DFT results

compound	space group	system	method	remark	result	measured
ZnGeAsP	I2₁2₁2₁	(1 1 0) surface	r2SCAN+rVV10	about 0.4 eV less on a face of like energy	electron affinity (semilocal DFT) 4.04 eV; depth of the valence band maximum below the vacuum level in semilocal DFT 5.23 eV	-
Ti₂CoSi₂	C2/m	-	DFT-r2SCAN	-	magnetization M 0.00 μ_B/atom	-
defect chalcopyrite manganese gallium selenide	-	gap: G0W0, wavelength: 589, thickness: 500	r2SCAN with independent particles and G0W0's gap, at 589 nm	-	real part of the refractive index at 589 nm (provided the direct gap exceeds the photon energy) 2.60; birefringence at 589 nm (if below the direct band gap) 0.009	-
Cu₃TaTe₃S	R3m	-	the study of doping limits (r2SCAN+rVV10, against HSE06's band edges)	-	upper limit of the Fermi level under n-type doping, measured down from the CBM 0.49 eV; p-type doping limit above the VBM -0.32 eV; doping limit (lesser of n-type and p-type) -0.32 eV	-
CaY2BeO5	Pna21	-	r2SCAN+U, at the ground state's structure	-	estimated energy separation from the Ce³⁺ 5d state to the conduction band minimum 0.21 eV	-
Tc₂FeSn₃	Cmmm	-	DFT-r2SCAN	-	formation energy 0.05 eV atom⁻¹	-
ruthenium(IV) oxide	P4₂/mnm	-	DFT-PBEsol	-	average volume per atom 10.3 Å³/atom	volume = 10.45 Å³/atom (diffraction)
ZnAl₂GeN₄	Pmn2₁	(0 1 0) surface	r2SCAN+rVV10	about 0.6 eV less on a face of like energy	electron affinity (semilocal DFT) 2.90 eV; depth of the valence band maximum below the vacuum level in semilocal DFT 6.44 eV	-